First-principles data

## LiCaAs in P4/nmm
r2SCAN results
conduction-band effective mass: 0.23 m₀

## AgAl₄Ni₂Rh in P4/mmm
PBEsol results
lowest Γ-point phonon frequency excluding acoustic modes (imaginary reported as negative): 99.53 cm⁻¹
e-ph resistivity at 300 K (I ∥ ab): 12.21 μΩ cm
c-axis electron-phonon resistivity at 300 K: 13.38 μΩ cm
electron-phonon coupling constant λ: 0.490
electron mean free path (EMFP) at 300 K: 9.876 nm

## B₂FeIrSr in I4̄m2
PBEsol+DMFT results
largest screened d-shell local moment in the paramagnetic phase: 0.631 μB
maximum short-time (τ = 0) d-shell moment: 1.777 μB
m*/m_band: 1.576

## CsHIRb₃Te in Imm2
r²SCAN+D4 results
average high-frequency dielectric constant: 3.188
directionally averaged long-wavelength refractive index: 1.786

## Ba₂Cu₂La₂S₄SeTe in Amm2
r2SCAN results
atomic volume: 28.3 Å³ per atom

## CaCdClIO₂Pb in Cm
MACE-MPA-0+D3(BJ) (machine-learned potential) results
atomic volume: 23.1 Å³ per atom

## VZn₇ in Fm3̄m
LDA results
atomic volume: 12.9 Å³ per atom

## S₂TeZn₃ in P6₃mc
PBEsol+D3(BJ) results
hole effective mass m_h* harmonically averaged over directions: 0.288 m₀

## α-CuInSe₂
HSE06 results
theoretical electronic band gap: 0.77 eV
measured: band gap 1.04 eV (chalcopyrite, 300 K)

## BiTe2 in C2/m
PBEsol+D3 results
density of electronic states g(E) within roughly 0.2 eV on either side of the Fermi level: 0.248 states/eV per atom

## Sc3In2GaN6 in P2/m
PET-OMAD-S (machine-learned potential) results
Voigt–Reuss–Hill shear modulus: 121.2 GPa
Hill-averaged Young's modulus: 300.4 GPa
isotropic Poisson ratio (VRH): 0.239
longitudinal acoustic velocity (polycrystalline average): 7.494 km/s
transverse elastic wave velocity in the polycrystal: 4.389 km/s
θ_D from the mean sound velocity: 643.9 K

## AuBaTe₃Y in P2₁/m
PET-OMAD-S (machine-learned potential) results
incompressibility: 37 GPa

## AlAuTi in P6̄m2
HSE06 results
remark: without LO-TO splitting
highest optical phonon frequency at Γ: 333 cm⁻¹

## Mg₅Se₂Te₃ in I4̄m2, -0.8% uniaxial strain along [001]
PBEsol results
theoretical direct band gap: 2.141 eV

## SSeTe₂Zr₂ in P3m1
HSE06+D3(BJ) results
ΔH_f: -1.19 eV per atom

## NiCo2Al3 in P4/mmm
HSE06 results
lowest Γ-point phonon frequency excluding acoustic modes (imaginary reported as negative): 152.8 cm⁻¹

## InAl2P3 in P3m1, +0.5% biaxial strain in the (0001) plane
HSE06+BSE results
589 nm refractive index with excitonic contributions included: 3.314

## BeNaP in P6̄m2
AM05 results
theoretical electronic band gap: 0.71 eV

## Ag₂BaSb₂Sr in P4̄m2
r2SCAN results
remark: doubtful
average high-frequency dielectric constant: 9.986
directionally averaged long-wavelength refractive index: 3.160

## corundum-type In₂S₃, +1.5% shear strain between [0001] and [1-100]
PET-OMAD-S (machine-learned potential) results
remark: without LO-TO splitting
highest optical phonon frequency at Γ: 337 cm⁻¹
measured: unstrained In2S3 (beta, I41/amd): highest zone-centre phonon 368 cm⁻¹ (300 K, Raman)

## AuF₄Mg in P2₁/c
SevenNet-l3i5 (machine-learned potential) results
atomic volume: 13.5 Å³ per atom

## Mo₂NbSe₂Te₄ in P3m1, at 4.5 GPa
LDA results
density of electronic states g(E) within roughly 0.2 eV on either side of the Fermi level: 0.400 states/eV per atom

## Mg₅Ni in P4/mmm
HSE06 results
density of electronic states g(E) within roughly 0.2 eV on either side of the Fermi level: 0.307 states/eV per atom

## CoPdAs in F-43m
r2SCAN results
remark: doubtful: a missing or small moment may come from starting with too little spin, or none
atomic volume: 14.8 Å³ per atom